DFT results

We ran OFR2 on Cu3AsS4 [Amm2, no. 38] and found that its DOS near EF (about ±0.4 eV) is 0.526 states/eV per atom.
We ran CAM-B3LYP on CaLa2O4 [Fd-3m, no. 227] and found that its theoretical Eg^dir is 8.563 eV, its Hill shear modulus is 41.75 GPa, its E_VRH is 109.5 GPa, its C11 is 144.4 GPa, its C12 is 72.61 GPa and its C44 is 46.20 GPa.
We ran r2SCAN on Sr2CuN2O8 [C2/m, no. 12] (remark: doubtful) and found that its conduction-band effective mass is 3.86 m0.
When BaPbSn2O6 [Pmm2, no. 25] ((010) plane strained biaxially by -3%) is calculated with SevenNet-l3i5 (machine-learned potential), the volume is 13.9 Å³/atom.
When CuTa2O6 [P42/mnm] is calculated with r2SCAN, the a-axis lattice constant is 4.774 angstrom, the lattice parameter c is 9.037 angstrom, the density is 8.409 g/cc and the mean nearest-neighbor separation is 1.989 angstrom.
We ran SCAN on C14H8Fe2N6O4S4 [P-1, no. 2] (under 6 GPa) and found that its maximum site-projected spin moment is 2.636 Bohr magnetons.
When HfZrTi2O8 [Cm, no. 8] ((001) plane strained biaxially by -2.4%) is calculated with HSE06, the theoretical band gap is 4.35 eV.
We ran r2SCAN on NbMnIn [P63/mmc, no. 194] (remark: doubtful) and found that its spin polarization P close to the Fermi level is 6.53 %.
When Ca4Ag4Bi3Sb [I4mm] is calculated with PET-OMAD-S (machine-learned potential), the lowest optical phonon frequency at Γ (imaginary shown as negative) is 22.66 cm⁻¹.
We ran GFN1-xTB (tight binding) on Si2Ge3 [R3m] (at 4.5 GPa) and found that its volume is 22.2 Å³/atom.
When CdMgSe2 [Cmc21, no. 36] is calculated with HSE06 (remark: doubtful: the result may have an error that comes from the set-up or the analysis), the average distance from the Se site to its first coordination shell is 2.583 angstrom.
When CuTiS3 [P21/m, no. 11] is calculated with MS0, the DOS near EF (about ±0.2 eV) is 0.343 states/eV per atom.
When C20H10N4O2 [P-1, no. 2] (under 4 GPa) is calculated with r²SCAN+rVV10, the volume is 8.4 Å³/atom. Experiment gives C20H10N4O2 (P-1) at ambient pressure a volume of 10.30 Å³/atom (296 K, diffraction).
We ran LDA on WSSe [P-6m2] and found that its hole effective mass (harmonic mean over directions) is 0.749 m0.
When MnRhO4 [P21, no. 4] is calculated with rVV10, the DOS near EF (about ±0.4 eV) is 0.500 states/eV per atom, the spin polarization P close to the Fermi level is 42.77 % and the maximum site-projected spin moment is 2.537 Bohr magnetons.
We ran PBEsol on ScGaF6 [R-3] and found that its Hill shear modulus is 30.39 GPa, its E_VRH is 56.11 GPa, its C11 is 52.69 GPa, its C12 is -28.57 GPa and its C13 is 13.59 GPa.
We ran HSE06 on stannic sulfide [Fd-3m, no. 227] (under +1.2% shear between [001] and [110]) (remark: doubtful) and found that its hole effective mass (harmonic mean over directions) is 0.822 m0.
We ran HSE06 on SrCaIrGaO6 [Cm] (+1% uniaxial strain along [001]) and found that its magnetic moment per atom is 0.20 μB per atom.
We ran MACE-MPA-0 (machine-learned potential) on LiGa3As2Se2 [P-4m2, no. 115] and found that its enthalpy of formation is -0.62 eV per atom.
When Cr3S4 [R-3, no. 148] (under 2 GPa) is calculated with SevenNet-0 (machine-learned potential), the volume is 17.1 Å³/atom. Measurements on Cr3S4 (C2/m) at ambient pressure find a volume of 15.71 Å³/atom (diffraction).
When Y4SiPTeSe [Imma] (C2/m order with 100% unlike pairs) is calculated with SevenNet-0 (machine-learned potential), the Hill shear modulus is 30.60 GPa, the E_VRH is 79.61 GPa, the frequency of the highest optical mode at Γ in the computed cell is 299.7 cm⁻¹, the total energy with respect to the P2/m-ordered phase is 71.42 meV per atom, the Poisson's ratio νH in the Hill approximation is 0.301 and the polycrystalline longitudinal sound velocity is 4.629 km s⁻¹.
We ran PBEsol on SrCu2GeSb2 [P-3m1, no. 164] and found that its C33 is 63.75 GPa, its C44 is 18.48 GPa, its Poisson's ratio νH in the Hill approximation is 0.351, its polycrystalline longitudinal sound velocity is 3.562 km s⁻¹, its shear sound speed (polycrystalline) is 1.709 km s⁻¹ and its elastic-constant Debye temperature TD is 204.7 K.
We ran HSE06 on HfTi2Si3 [P-1, no. 2] (remark: doubtful: it includes the strain energy of another functional's geometry) and found that its total energy with respect to the C2-ordered phase is -1.795 meV per atom.
When TiIr4Ge3 [I4/mmm, no. 139] is calculated with HISS (remark: without LO-TO splitting), the highest optical phonon frequency at Γ is 284 cm⁻¹.